DFT results

- hexagonal TbInO3 (P63cm): SCAN average volume per atom 14.0 Å3/atom [measured: volume = 14.14 Å³/atom (273 K, diffraction)]
- La3Te4 (I-43d): vdW-DF2 average volume per atom 36.2 Å3/atom [measured: volume = 31.79 Å³/atom (diffraction)]